How well do first-principles methods describe S (P21/c)?

### Density
| source | value | notes |
|---|---|---|
| lab | 1.982 g/cm³ | beta (monoclinic) |
| lab | 2 g/cm³ | monoclinic β |
| lab | 1.98 g/cm³ | monoclinic |
| lab | 1.99 g/cm³ | monoclinic |
| r²SCAN+D3(BJ) | 2.188 g/cm³ | calculated |

### Volume
| source | value | notes |
|---|---|---|
| lab | 26.50 Å³/atom | diffraction |
| lab | 24.41 Å³/atom | diffraction |
| lab | 24.30 Å³/atom | diffraction |
| rev-vdW-DF2 | 23.91 Å³/atom | calculated |
| r²SCAN+D3(BJ) | 24.33 Å³/atom | calculated |
| PET-OMat-S+D3(BJ) (machine-learned potential) | 23.15 Å³/atom | calculated |